Calculated properties

Task: estimate the r²SCAN+rVV10 result for Ba2TiS4 in I4/mmm.
Answer: electron density-of-states effective mass 0.84 m_e, effective DOS Nc (T = 300 K) 1.9e+19 cm^-3, energy separation between the two lowest conduction bands 0.78 eV, hole eff. mass 0.70 m_e, m*_DOS,h 1.9 m_e and effective valence band density of states (300 K) 6.3e+19 cm^-3

Q: What does r²SCAN give for rhombohedral CsBe2AcF8 in R-3?
A: The electron density-of-states effective mass is 0.54 m_e, the effective DOS Nc (T = 300 K) is 1e+19 cm^-3, the energy separation between the two lowest conduction bands is 1.15 eV, the hole eff. mass is 8.2 m_e, the m*_DOS,h is 11 m_e and the effective valence band density of states (300 K) is 8.7e+20 cm^-3.

Q: What does r²SCAN+rVV10 give for C15H11Br2CuN2O in P-1?
A: The electron density-of-states effective mass is 3.8 m_e, the effective DOS Nc (T = 300 K) is 1.9e+20 cm^-3, the energy separation between the two lowest conduction bands is 0.16 eV, the m*_DOS,h is 17 m_e, the effective valence band density of states (300 K) is 1.8e+21 cm^-3 and the energy separation ΔE to the next valence band is 0.54 eV.

Q: What does r²SCAN give for hexagonal UPd2Al3 in P6/mmm?
A: The ħω_p (intraband, unscreened) is 3.84 eV, the unscreened plasma energy (minimum over polarisation directions) is 3.43 eV, the lowest volume plasmon energy Ep is 15.53 eV, the plasmonic quality factor −ε1/ε2 at 633 nm is 0.12, the solar-weighted absorptance of an optically thick sample is 42 % and the luminous transmittance T_lum for a 10 nm thin film is 30 %.
Experiment gives UPd2Al3 (P6/mmm) a plasma energy of 5.46 eV (Optical reflectivity).

Task: estimate the r²SCAN result for hexagonal CaPd2Cu3 in P6/mmm.
Answer: bulk modulus B 116 GPa

Q: What does r²SCAN shifted to the HSE06 gap give for orthorhombic SrLaAuO3 in Cmcm?
A: The long-wavelength index of refraction is 2.06, the high-frequency dielectric constant is 4.23, the n at 589 nm is 2.12, the static electronic birefringence is 0.123, the optical anisotropy Δn (589 nm) is 0.140 and the V-number is 22.

Q: What does r²SCAN+rVV10 give for rhombohedral Sr12RhBi6 in R-3?
A: The magnetic moment per atom is 0.04 μB per atom.

Task: estimate the r²SCAN+rVV10 result for C6H9BrINO in P21/c.
Answer: Vzz at the O nucleus -14.1 ×10²¹ V/m², (Vxx − Vyy)/Vzz at the O site 0.76, O quadrupolar coupling magnitude 8.75 MHz, highest-frequency O NQR line 2.41 MHz, Vzz at the N nucleus 2.75 ×10²¹ V/m² and (Vxx − Vyy)/Vzz at the N site 0.73

Task: estimate the r²SCAN result for tetragonal CaRh4As3 in P4/mmm.
Answer: CIELAB lightness 79, a* coordinate in CIELAB color space 0.00, CIELAB b* 6 and metric chroma C*ab 6

Q: What does r²SCAN give for orthorhombic perovskite YGaO3?
A: The B/G is 2.13, the vl is 7.22 km/s, the speed of sound (transverse waves) is 3.88 km/s, the Debye-averaged speed of sound is 4.34 km/s, the Debye temperature is 581 K and the κL,min is 1.7 W/mK.

Task: estimate the r²SCAN result for cubic UOs3 in Pm-3m.
Answer: ħω_p (intraband, unscreened) 7.25 eV, lowest volume plasmon energy Ep 15.36 eV, solar-weighted absorptance of an optically thick sample 35 %, luminous transmittance T_lum for a 10 nm thin film 12 % and mean interband ε″ (800–2500 nm) 36

Task: estimate the r²SCAN result for SrCuGaSi2 in I-4m2.
Answer: imaginary part of the interband dielectric function at 3 eV 19 and imaginary part of the interband dielectric function at 5 eV 8.6

Task: estimate the r²SCAN+rVV10 result for monoclinic NiPtBi4 in P2/m.
Answer: electron occupation of the 3d subshell per nickel atom 8.9, nickel 3d band centre (filled states only, Fermi level at zero) -1.94 eV, electron occupation of the 5d subshell per platinum atom 9.0, platinum 5d band centre (filled states only, Fermi level at zero) -3.40 eV, electron occupation of the 6s subshell per bismuth atom 1.9 and bismuth 6s band centre (filled states only, Fermi level at zero) -10.90 eV

Q: What does r²SCAN give for monoclinic Au11In9 in C2/m?
A: The Drude plasma energy ħΩ_p is 5.54 eV, the root mean square (RMS) electron velocity on the Fermi surface is 9.36 ×10⁵ m/s, the product of resistivity and mean free path is 15.7 ×10⁻¹⁶ Ω m², the minimum unscreened plasma frequency is 4.96 eV, the highest plasma frequency ωp in any direction is 6.23 eV and the ρ × λ (best axis) is 12.9 ×10⁻¹⁶ Ω m².

Task: estimate the r²SCAN result for antimony-121 Mössbauer spectra of hexagonal CaNi6Sb4 in P-6m2.
Answer: mean isomer shift δ with respect to InSb 1.81 mm/s

Task: estimate the r²SCAN shifted to the HSE06 gap result for tetragonal NaLiPdF6 in P42nm.
Answer: long-wavelength index of refraction 1.64, high-frequency dielectric constant 2.68, n at 589 nm 1.67, static electronic birefringence 0.053, optical anisotropy Δn (589 nm) 0.058 and V-number 29

Q: What does r²SCAN + SOC give for CsFeO2 in Fd-3m?
A: The Fe orbital moment for magnetization along the a axis is 0.011 μ_B.

Q: What does r²SCAN give for tetragonal Sr2In3Ga4Al in P-4m2?
A: The average Bader volume of Sr is 20.8 Å3, the average Bader volume of In is 26.9 Å3, the average Bader volume of Ga is 24.9 Å3 and the average Bader volume of Al is 18.9 Å3.

Q: What does r²SCAN+U shifted to the HSE06 gap give for trigonal ScInW2O8 in P-3m1?
A: The E_onset (direct absorption, α = 1/μm) is 4.47 eV, the calculated onset energy in excess of the band gap Eg is 0.13 eV, the E_onset (direct absorption, α = 10/μm) is 5.16 eV, the direct-transition absorption coefficient α(589 nm) is 0.00 per μm and the limiting efficiency of a 0.5-micrometre-thick solar cell based on the direct absorption spectrum is 0.0 %.

Task: estimate the HSE result for monoclinic Ca2CoTeO6 in P21/c.
Answer: maximum absolute local magnetic moment on Co (atomic-sphere integration) 2.63 μ_B
Measurements on Ca2CoTeO6 (P21/c) find an ordered moment of 2.37 μB (for Co, 2.2 K, neutron powder diffraction).

Q: What does HSE give for monoclinic CaGdAgS3 in C2/m?
A: The calculated minimum direct energy gap is 1.58 eV.

Task: estimate the r²SCAN result for orthorhombic PaRuB4 in Cmmm.
Answer: N(EF) with SOC 0.40 per eV per atom

Q: What does r²SCAN+rVV10 give for rhombohedral PtTe in R-3m?
A: The imaginary part of the interband dielectric function at 0.5 eV is 25, the imaginary part of the interband dielectric function at 0.75 eV is 18, the imaginary part of the interband dielectric function at 1 eV is 16, the imaginary part of the interband dielectric function at 1.25 eV is 21, the imaginary part of the interband dielectric function at 1.5 eV is 21 and the imaginary part of the interband dielectric function at 2 eV is 24.

Task: estimate the r²SCAN result for tetragonal MnPt7Ge2 in I4/mmm.
Answer: G-modulus 62.6 GPa, Young's modulus 171 GPa, Poisson ratio (ν) 0.36, density ρ 16.3 g/cc, B 206 GPa and universal elastic anisotropy index 0.55